When RhAu₈ (I4/mmm, no. 139) (-3% axial strain in the [001] direction) is calculated with GGA-PBEsol, the volume is 16.6 Å³ per atom.

When SbSe₂ (C2/m, no. 12) ((001) plane strained biaxially by +2%) is calculated with HSE06+D3, the volume is 29.3 Å³ per atom.

When AlNi₆Ga (P4/mmm, no. 123) is calculated with GGA-PBEsol, the volume is 11.0 Å³ per atom.

We ran OFR2 on HfRhGa (P6̄2m, no. 189) and found that its volume is 16.2 Å³ per atom.

When Ge₂In₂S₅ (P3̄m1, no. 164) is calculated with r²SCAN+rVV10, the volume is 21.2 Å³ per atom.

We ran PBEsol+D3(BJ) on In₂Br₃I₃ (P6̄, no. 174) (under 3 GPa) and found that its volume is 28.5 Å³ per atom.

When TlInTe (C2/m, no. 12) is calculated with r²SCAN, the volume is 33.9 Å³ per atom.

We ran GGA-PBEsol on Ti₅Ni₃ (P4/mmm, no. 123) and found that its volume is 13.9 Å³ per atom.

We ran r²SCAN-L on Heusler TiNi2Ga (Fm-3m) and found that its volume is 12.5 Å³ per atom. As measured, it has a volume of 12.71 Å³/atom (diffraction).

When In₂AlP₂As (P3m1, no. 156) is calculated with GFN1-xTB (tight binding), the volume is 24.8 Å³ per atom.

When MnAl (Pm3̄m, no. 221) ((001) plane strained biaxially by +1.6%) is calculated with r²SCAN (remark: doubtful), the volume is 14.0 Å³ per atom.

When W₂SSe₃ (C2/m, no. 12) is calculated with rev-vdW-DF2, the volume is 20.0 Å³ per atom.